DFT results

TaW2S3Se3 (Cm) by r2SCAN meta-GGA → calculated band gap 0.0 eV
Ti8NbWN10 (Cmmm) by mBEEF → calculated band gap 0.0 eV
CoPd3Se6 (R-3) by HSE06 hybrid DFT → calculated band gap 0.0 eV
TiFe2Si (Fm-3m) by HSE03 → calculated band gap 1.7 eV [lab value: TiFe2Si (full Heusler L2_1, Fm-3m): band gap = 0.4 eV (film, 300 K, optical absorption)]
ZrRuIrAl (F-43m), (110) slab, d_slab = 6.6 Å by HSE06 hybrid DFT → calculated band gap 0.0 eV
K2MnI5 (I4mm), (100) slab, d_slab = 8.3 Å by PBEsol+DMFT → calculated band gap 0.7 eV
Hf2ZrNbN4 (R-3m), (11-20) slab, d_slab = 7.9 Å by HSE06 hybrid DFT → calculated band gap 0.0 eV
MgScRhPd (F-43m), (110) slab, d_slab = 4.5 Å by HISS → calculated band gap 0.0 eV
Mn3Ga4 (R-3m), (0001) slab, d_slab = 6.5 Å by r2SCAN meta-GGA → calculated band gap 0.0 eV
MgGa (P-6m2) by r2SCAN meta-GGA → calculated band gap 0.0 eV
Pt8Al, slab model of the (100) surface, parent-cubic {110} orientation, with a thickness of about 8 Å by r2SCAN meta-GGA → calculated band gap 0.0 eV
Pt3In (P63/mmc), (0001) surface, 9.2 Å film by HSE06 hybrid DFT → calculated band gap 0.0 eV [lab value: bulk Pt3In (Cu3Au type, Pm-3m): band gap = 0 eV (a metal, no gap)]